First-principles data

r²SCAN predicts that CrBa3O5 (space group I4/mcm) has a magnetization M of 0.00 Bohr magnetons per atom. r²SCAN predicts that InAgCs2Cl6 double perovskite (space group Fm-3m) has a density of 4.004 g/cm³, a mean nearest-neighbour distance of 2.793 Å, a lattice parameter a of 10.52 Å and an average nearest-neighbor distance at the 2-coordinate Cl site of 2.629 Å. Measurements on it find a = 10.47 Å (cubic double perovskite (elpasolite), 300 K, powder XRD). GGA-PBEsol predicts that alpha-Ge3N4 (+3.6% uniaxial strain along [0001]) has an E(ε) − E(0) of 12.78 meV atom⁻¹ and a uniaxial stress σ (positive in tension) of 9.186 GPa. LDA predicts that Cd4CsP3 (space group R-3m) has an E_f of -0.18 eV per atom. GGA-PBEsol predicts that V3ZrSi8 (space group C222) has a calculated VBM–CBM gap of 0.00 eV. r²SCAN predicts that FeZn2Si (space group Fm-3m) (remark: not the ground state) has an electronic density of states near the Fermi level (within about 0.2 eV) of 0.574 states/eV per atom, an average vF of 4.659 10⁵ m/s, a near-EF spin polarization of -22.60 % and a largest single-site spin moment (m_max) of 2.180 μ_B. BLYP gives delafossite AgCoO2 (space group R-3m) a volume of 11.5 Å^3/atom. GGA-PBEsol predicts that Ag2Na (space group Fd-3m) (at 2.5 GPa) has a bulk modulus of 71 GPa. vdW-DF-cx gives V3Se4 (space group C2/m) (spins alternating (010) planes) a calculated VBM–CBM gap of 0.00 eV. LDA gives zinc-blende CdTe (space group F-43m) (+1% biaxial strain in the (111) plane) a calculated VBM–CBM gap of 0.43 eV. In experiments on unstrained CdTe (F-43m), the band gap is 1.44 eV (298 K). HSE06@PBE predicts that Y3GeN3O2 (space group Fmm2) (-0.75% biaxial strain in the (001) plane) has a calculated VBM–CBM gap of 3.51 eV. PBEsol0 gives In2ScYN4 (space group Cm) a calculated minimum vertical band gap of 2.933 eV. GGA-PBE predicts that SnMg2GeO6 (space group R3) (+0.5% biaxial strain in the (0001) plane) has a CBM effective mass of 0.30 m_0. optB86b-vdW gives TiWCu2 (space group Pmm2) (on the lattice of TiTaCu2) a calculated VBM–CBM gap of 0.00 eV. GGA-PBEsol predicts that a sheet of PdTa2S4Se2 has an electronic density of states near the Fermi level (within about 0.2 eV) of 0.162 states/eV per atom. GGA-PBE predicts that Co2NiMn (space group P4mm) has an electronic density of states near the Fermi level (within about 0.2 eV) of 1.401 states/eV per atom, a near-EF spin polarization of -3.76 % and a largest single-site spin moment (m_max) of 1.754 μ_B.